DFT results

AM05 run on Zn3Pb2S2Se3 (Imm2, no. 44) finished: mean atomic volume = 26.5 Å³/atom
r2SCAN meta-GGA run on Na4GaCl5 (C2/m) finished: mean atomic volume = 23.0 Å³/atom
rev-vdW-DF2 run on SnMo3S6Te2 (P3m1) finished: mean atomic volume = 20.7 Å³/atom
TPSS run on FeW2B2 (P4/mbm, no. 127), ε_[001] = +1%, uniaxial finished: mean atomic volume = 10.5 Å³/atom
DFT (PBEsol) run on HfCdMg3O6 (R3m, no. 160) finished: mean atomic volume = 13.1 Å³/atom
HSE06 hybrid DFT run on FeCo2InN (P4/mmm) (remark: doubtful) finished: mean atomic volume = 11.5 Å³/atom
PET-OMAD-S+D3(BJ) (machine-learned potential) run on CF5NS2 (P-1, no. 2) finished: mean atomic volume = 15.6 Å³/atom [expt.: volume = 15.72 Å³/atom (diffraction)]
DFT (PBEsol) run on Zr2Pr2O5S2 (I4/mmm, no. 139), under an applied pressure of 2.5 GPa finished: mean atomic volume = 16.7 Å³/atom